Calculated properties

According to optB88-vdW, orthorhombic In₂Ga₃Sb₅ (Imm2) (-1.2% [100] uniaxial strain) has a V/N of 32.8 Å3/atom.

At the rev-vdW-DF2 level, rhombohedral chromic bromide (R3̄) (-1% [11̄00] uniaxial strain) shows a V/N of 26.1 Å3/atom. In experiments on unstrained CrBr3 (R-3), the volume is 25.74 Å³/atom (diffraction).

At the PBE level, trigonal Ge₅Si₃ (P3m1) shows a V/N of 22.5 Å3/atom.

At the AM05 level, NbSiAs (P4/nmm) shows a V/N of 15.9 Å3/atom. When it is measured, the volume is 16.04 Å³/atom (diffraction).

At the PBE level, tetragonal Er₄Mn₃Ga₈Ge₈ (P4/mmm) shows a V/N of 17.8 Å3/atom.

At the revPBE level, monoclinic Hg₃S₂Se (Cc) shows a V/N of 29.2 Å3/atom.

At the PBEsol level, Ag3VO4 (C2/c) (-1.5% biaxial strain in the (001) plane) shows a V/N of 13.8 Å3/atom. As measured, unstrained Ag3VO4 (C2/c) has a volume of 14.58 Å³/atom (100 K, diffraction).

According to PBE+D3(BJ), trigonal WSSe (P3̄m1) has a V/N of 18.6 Å3/atom.

According to PET-OMat-S (machine-learned potential), orthorhombic MnFeNi₂P₂ (Pmn2₁) has a V/N of 11.2 Å3/atom.

At the PW91 level, monoclinic CrTiCO (Cm) shows a V/N of 9.7 Å3/atom.

According to SevenNet-0+D3(BJ) (machine-learned potential), Pb2SnTiO6 (Fm-3m) (at 1.5 GPa) has a V/N of 12.9 Å3/atom.

According to MS2, MnGaSe2I (P2/m) (remark: not the ground state) has a V/N of 27.0 Å3/atom.

At the PBEsol level, Ti4CN3 (Cmmm) (+0.8% biaxial strain in the (010) plane) shows a V/N of 9.6 Å3/atom.

At the PBE level, triclinic InGa₂AlSb₄ (P1) (ordered P1 structure with 80% unlike-atom pairs) shows a V/N of 31.7 Å3/atom.

At the PBE level, rhombohedral CsBe₂BO₃F₂ (R32) shows a V/N of 14.2 Å3/atom. Experimentally, it has a volume of 13.58 Å³/atom (293 K, diffraction).

At the PBE level, tetragonal SnGe₃ (P4̄m2) (+2% biaxial strain parallel to (100)) shows a V/N of 27.7 Å3/atom.